DFT results

In the lab, AgFeS2 (I-42d) shows a volume of 20.04 Å³/atom (diffraction). With r²SCAN, we obtain for orthorhombic AgFeS2 [Pmc21, #26] a V/N of 21 Å^3/atom.